First-principles data

Crystal; Space group; Theory; Remark; Enthalpy of formation [eV atom⁻¹]; measured
tetragonal Re6SnGeC2; P4/mmm; PET-OMat-S (machine-learned potential); -; 0.51; -
monoclinic In2GeSnO7; Cm; MACE-MPA-0+D3(BJ) (machine-learned potential); -; -1.79; -
orthorhombic K3Co2O4; Cmcm; PBE+U; -; -1.49; -
monoclinic HfZrNb2O8; Cm; MACE-MPA-0 (machine-learned potential); -; -3.06; -
hexagonal B2NSb; P-6m2; DFT (LDA); -; 1.51; -
tetragonal ZnSnO2; P4/nmm; DFT (LDA); -; -1.39; -
Sn3Se2Te4; P3m1; PBE+D3(BJ); -; -0.19; -
trigonal Ca2NCl; P-3m1; PET-MAD-S 1.6+D3(BJ) (machine-learned potential); -; -1.84; -
rhombohedral In3GaAs2Bi2; R3m; DFT (PBE); -; -0.08; -
monoclinic CsMnSn3O8; Pc; PBE+U; -; -2.06; -
hexagonal VB2; P6_3/mmc; SevenNet-0 (machine-learned potential); -; -0.66; VB2 (P6/mmm): formation enthalpy -0.7037 eV/atom (298 K, phase equilibria)
Sc6InAlN8; P-42m; DFT (LDA); doubtful: it includes the strain energy of another functional's geometry; -1.71; -
hexagonal LiAuTe; P6_3/mmc; PBE+D3(BJ); doubtful: it relaxed to a cell whose proportions differ from the given one's by over 8%; -0.34; -
orthorhombic CuCo6; Cmcm; DFT (PBE); doubtful: it includes the strain energy of another functional's geometry; 0.26; -
trigonal Ge2Au2Te5; P-3m1; optB88-vdW; doubtful: it includes the strain energy of another functional's geometry; -0.03; -
monoclinic Au2Ni3Sn2; Cm; WC; doubtful: it includes the strain energy of another functional's geometry; -0.11; -
monoclinic Ge3Si3P8; C2; DFT (PBEsol); -; 0.10; -
orthorhombic La3Ni2Sn7; Cmmm; DFT (PBE); -; -0.63; -
monoclinic Ir2GeSi; P2_1/m; PET-OMat-S (machine-learned potential); -; -0.51; -
tetragonal Cu3F2Br4; I4/mmm; DFT (LDA); -; -0.89; -
orthorhombic Tm6Co2In; Immm; DFT (PBE); -; -0.30; -
orthorhombic YSc2In3N6; Imm2; PET-OMAD-S (machine-learned potential); -; -0.88; -
orthorhombic Pb3C2Ge; Imm2; vdW-DF-C09; -; 1.18; -
monoclinic Ge11C; Cm; DFT (PBE); -; 0.21; -